First-principles data

Al3InGa2N6 in P3m1, on the lattice of Sc3InGa2N6; optB88-vdW; theoretical band-gap energy: 0.89 eV
orthorhombic Ag2ClBr in Imma, No. 74, biaxial ε_∥ = +3.6%, (001) plane; PBE+D3(BJ); theoretical band-gap energy: 0.60 eV
trigonal Cd2BeS2Se in P3m1, No. 156; HSE06; theoretical band-gap energy: 1.85 eV
TiO2 (anatase), (001) biaxial strain, ε_∥ = +2.4%, ε_⊥ = 0; GW (G0W0 from PBEsol); theoretical band-gap energy: 3.42 eV [experimental value: unstrained TiO2 (anatase, I41/amd): band gap 3.2 eV]
nitratine (NaNO3) in R-3c, No. 167, biaxial ε_∥ = +1.2%, (0001) plane; GLLB-SC; theoretical band-gap energy: 5.67 eV
wurtzite ZnS in P63mc, No. 186, -3% [11-20] uniaxial strain, lateral dimensions fixed; HSE06@PBE; theoretical band-gap energy: 3.48 eV [experimental value: unstrained ZnS (2H, P63mc): band gap 3.91 eV (2 K, gap at Gamma)]
orthorhombic YTaO4 in Cmmm, No. 65, in the unit cell of ScTaO4; PBE; theoretical band-gap energy: 2.90 eV [experimental value: unstrained YTaO4 (phase not stated): optical gap 5.0 eV (luminescence excitation spectrum)]
PtTe2, free-standing 2D crystal, uniaxial strain of +0.75% parallel to the shortest primitive vector; PBE0@PBE; theoretical band-gap energy: 1.59 eV
monoclinic TiNb2N3 in C2/m, No. 12, biaxial ε_∥ = -1.2%, (001) plane; PBE; theoretical band-gap energy: 0.00 eV
orthorhombic Cs2Te3 in Cmc21, No. 36, [100], [010] shear strain component = +1.5%; HSE06@PBE; theoretical band-gap energy: 1.09 eV
VTiCN in Cm; PBEsol; theoretical band-gap energy: 0.00 eV
hexagonal SiO2 in P6322, No. 182, (11-20) biaxial strain, ε_∥ = +1.5%, ε_⊥ = 0; PBE; theoretical band-gap energy: 5.38 eV [experimental value: unstrained SiO2 (α-quartz, P3121): band gap 8.9 eV]
WReS4, free-standing 2D crystal; LDA (VWN); theoretical band-gap energy: 0.00 eV
Ba3SrO4 in Pm-3m, +4.5% uniaxial strain along [001]; GLLB-SC; theoretical band-gap energy: 4.78 eV
tetragonal Ga4NP3 in P-4m2, No. 115, [100], [001] shear strain component = +2.25%; rev-vdW-DF2; theoretical band-gap energy: 0.39 eV
tetragonal Ga3SbAs2 in I-4m2, No. 119; PBEsol0; theoretical band-gap energy: 1.40 eV